We ran MVS on Y2Co6Al3B in P-6m2 (-3% uniaxial strain along [0001]) (remark: doubtful) and found that its spin polarization near E<sub>F</sub> is -53.65 %.
We ran r2SCAN on Hf4NbC3N2 in R-3m and found that its mean atomic volume is 12 Å³ per atom.
When CH3N3O2Se in P-1 is calculated with HSE06+D3(BJ), the electron effective mass is 3.23 m0.
We ran SG4 on Ga2Al3O8 in C2/m and found that its calculated band gap E<sub>g</sub> is 0.0 eV.
When tetragonal Au<sub>2</sub>LaGeSb in #129 is calculated with PBEsol, the mean atomic volume is 22 Å³ per atom.
When tetragonal scheelite BVO (+0.8% isotropic strain within the (001) plane) is calculated with PBEsol, the electron effective mass is 1.07 m0.
We ran OFR2 on tetragonal AlNb<sub>2</sub> in #139 and found that its ΔE<sub>f</sub> is -0.2 eV atom⁻¹.
We ran PBEsol on tetragonal aluminium selenide (Al<sub>2</sub>Se<sub>3</sub>) in #109 and found that its Θ<sub>D</sub> (elastic) is 226.2 K.
When NbWRu2Rh2 in Imm2 is calculated with r2SCAN, the ΔE<sub>f</sub> is 0.1 eV atom⁻¹.
We ran PBEsol on orthorhombic MoW<sub>3</sub>Si<sub>8</sub> in #65 (+2.4% isotropic strain within the (010) plane) and found that its mean atomic volume is 14 Å³ per atom.
We ran HSE06 on CuMnO2 in P-1 (+2% uniaxial strain along [100], other dimensions held) and found that its mean NN distance is 1.869 Å, its min. Mn–1NN distance is 1.932 Å and its distance from Mn to its farthest first-shell neighbor is 1.942 Å.
We ran mTASK on orthorhombic HfGe<sub>7</sub>N<sub>8</sub>O<sub>4</sub> in #44 and found that its calculated E<sub>g</sub>^dir is 1.005 eV.
We ran SevenNet-0 (machine-learned potential) on tetragonal MoSiC<sub>2</sub> in #115 (at 2.5 GPa) and found that its mean atomic volume is 11 Å³ per atom.
When tetragonal Sc<sub>2</sub>GeTe in #122 is calculated with r2SCANh, the calculated band gap E<sub>g</sub> is 1.2 eV.
We ran SOGGA on orthorhombic AlIn<sub>4</sub>As<sub>2</sub>Sb<sub>3</sub> in #44 and found that its calculated band gap E<sub>g</sub> is 0.0 eV.
We ran OFR2 on cubic BiNa<sub>2</sub>Cs in #225 and found that its mean atomic volume is 33 Å³ per atom.
We ran HISS on L12 ScIr3 in Pm-3m and found that its calculated band gap E<sub>g</sub> is 0.0 eV.
We ran PBEsol on famatinite-type Cu<sub>3</sub>SbSe<sub>4</sub> (ε_[001] = +1%, uniaxial) and found that its mean atomic volume is 22 Å³ per atom. Measurements on unstrained Cu3SbSe4 (I-42m) find a volume of 22.59 Å³/atom (diffraction).
We ran SCAN on tetragonal Ga<sub>2</sub>MoTi<sub>2</sub> in #127 (remark: doubtful: it includes the strain energy of another functional's geometry) and found that its ΔE<sub>f</sub> is -0.5 eV atom⁻¹.
When monoclinic Hg<sub>2</sub>Sn<sub>4</sub>S<sub>3</sub>Te<sub>3</sub> in #6 is calculated with PBEsol, the ⟨d⟩ from the Hg site to its 6 NNs is 3.233 Å.
We ran r2SCAN+D3(BJ) on rhombohedral Mg<sub>2</sub>N in #166 and found that its lowest ω<sub>opt</sub>(Γ) (< 0 if imaginary) is 288.2 cm⁻¹.
We ran PBEsol on tetragonal Sn<sub>5</sub>AgCu<sub>3</sub> in #119 and found that its ΔE<sub>f</sub> is 0.0 eV atom⁻¹.
When cubic Mn<sub>7</sub>Ir in #225 is calculated with r2SCAN (remark: doubtful: the cell isn't fully relaxed), the mean atomic volume is 11 Å³ per atom.
We ran MEAM (force field) on L12 Pd<sub>3</sub>Ti (-2.4% isotropic strain within the (111) plane) and found that its lowest ω<sub>opt</sub>(Γ) (< 0 if imaginary) is 133.5 cm⁻¹.